CaTm5MgS8 in P42/mmc / DFT (r2SCAN) / V/N 21.3 Å³ per atom
PbP in Fm-3m / DFT (r2SCAN) / incompressibility 66 GPa
Cs4Sn2Br3Cl9 in Amm2 / DFT (r2SCAN) / ΔHf -1.71 eV atom⁻¹
trigonal Sb2Te5 in No. 164 / rev-vdW-DF2 / ΔHf 0.05 eV atom⁻¹
tetragonal AlCdHgCuTe4 in No. 82 / HSE06 with spin-orbit coupling / computed band-gap energy 1.14 eV
tetragonal CaB4 in No. 127 / r2SCAN, from the Fermi surface / ⟨ωp⟩ 2.75 eV
monoclinic NbTiCa2O6 in No. 14 / DFT (r2SCAN) / V/N 11.7 Å³ per atom
Rb2KCd7TlIn3Sb13 in Cm / r2SCAN+rVV10 / incompressibility 39 GPa
rhombohedral ordered Sn0.5Ge0.5Se in No. 160 / DFT (r2SCAN) / shear modulus 18 GPa / Young's modulus 46 GPa
CaGe in Cmcm, spin-orbit: if heavy / linear response in r2SCAN / electron-phonon coupling constant λ 0.27
TlCuSe4 in P21/c / r2SCAN+rVV10 / V/N 24.7 Å³ per atom
monoclinic ordered K0.5Na0.5Sn0.5Si1.5As3 in No. 15 / DFT (r2SCAN) / shear modulus 17 GPa / Young's modulus 43 GPa
KCu3O2 in P-3m1 / r2SCAN+rVV10 / D_calc 4.18 g/cm^3 / decomposition energy ΔEd (compound minus competing phases) 76 meV atom⁻¹ / cohesion energy 3.92 eV atom⁻¹
Ca5Y3Te8 in P4/mmm / r2SCAN+rVV10 / incompressibility 50 GPa
triclinic ordered AgMg2.5Cd1.5I9 (10-1) in No. 1 / r2SCAN+rVV10 / surface energy σ 0.20 J/m2
YSc2Ti3B12 in P6mm / DFT (r2SCAN) / ΔHf -0.95 eV atom⁻¹
monoclinic AuAgAs2Te2 in No. 9, interstitial Ag / r2SCAN+rVV10 (remark: may include the filling of a band) / binding energy for single-Ag insertion -0.80 eV
tetragonal Ga2ZnRh3 (103) in No. 123 / DFT (r2SCAN) / workfunction 4.75 eV
Mn2SiO4 in Fd-3m / r2SCAN+U / magnetic moment 0.00 μB/atom
rhombohedral AlZn3Cu4 in No. 166, start: r²SCAN / G₀W₀@r2SCAN / τe at 2 eV (G₀W₀) 25.9 fs / G₀W₀ IMFP for 2 eV electrons 26.7 nm / inelastic lifetime τ of 2 eV holes in the G0W0 approximation 19.7 fs / hot-hole inelastic mean free path λh at 2 eV from one-shot GW 15.4 nm / G₀W₀ IMFP for 5 eV electrons 4.9 nm
cubic Sc3Se3S in No. 214, wavelength: 1000, thickness: 10 / r2SCAN, from the optical spectrum / plasma frequency of the conduction electrons 2.76 eV
cubic ordered Mg0.25Zn0.75S in No. 215 / r2SCAN+rVV10 / V/N 20.1 Å³ per atom
orthorhombic Mn2NiHgO6 (011) in No. 63 / r2SCAN+U / surface energy σ 1.09 J/m2
cubic As4S6 in No. 227 / r2SCAN+rVV10 / D_calc 2.56 g/cm^3 / cohesion energy 3.14 eV atom⁻¹; vs lab value: As4S6 (orpiment, P21/c): density 3.49 g/cm³ (from X-ray cell); As4S6 (phase not stated): cohesive energy 3.32 eV per atom (heats of formation)
Ca2HgGe in Fm-3m, (110) surface / DFT (r2SCAN) / surface energy σ 0.73 J/m2
cubic Sn2Al2O7 in No. 227 / hybrid DFT (HSE06) / computed minimum direct band gap 1.98 eV / computed band gap including spin-orbit coupling 1.91 eV
TlTe3 in Im-3m / r2SCAN+rVV10 / ħω_p,a 7.23 eV / plasma frequency along the b axis 7.23 eV / c-axis plasma frequency 7.23 eV / largest principal value of the plasma frequency tensor 7.23 eV
orthorhombic AuPt2CaO6 in No. 65 / the bands' velocities (r2SCAN, with PBEsol's spin-orbit correction) / unscreened free-carrier plasma energy (r2SCAN meta-GGA, any SOC correction included) 2.18 eV
cubic Tl3AsSe3 (310) in No. 198 / r2SCAN+rVV10 (remark: perhaps lowered by a distortion) / surface energy σ 0.37 J/m2
cubic SnTe in No. 198 / hybrid DFT (HSE06) / computed minimum direct band gap 1.36 eV / computed band gap including spin-orbit coupling 1.20 eV; vs lab value: SnTe (NaCl type, Fm-3m): band gap 0.18 eV (at L); SnTe (rock salt, Fm-3m): band gap 0.18 eV
orthorhombic RhVB3 in No. 63 / DFT (r2SCAN) / current spin polarization P (majority minus minority) 0.00 % / minimum directional plasma frequency 2.88 eV / largest principal value of the plasma frequency tensor 4.21 eV / ρλ 14.8 10⁻¹⁶ Ω m² / product of bulk resistivity and mean free path along the most favourable axis 11.7 10⁻¹⁶ Ω m² / ρλ along the worst axis 28.6 10⁻¹⁶ Ω m²
Cs8AlO4 in I-42m / DFT (r2SCAN) / V/N 53.0 Å³ per atom